Formula & Symmetry & Case & Theory & Result & measured \\
\hline
chalcopyrite zinc silicon diphosphide & - & - & r2SCAN & bulk modulus 94 GPa & bulk modulus = 97.5 GPa (powder) \\
antimony telluride iodide & C2/m, monoclinic & on the r2SCAN+rVV10 structure & QSGW with the vertex & calculated band gap 1.43 eV & SbTeI (phase not stated): optical gap = 1.28 eV (in the basal plane, light polarised E perpendicular to c) \\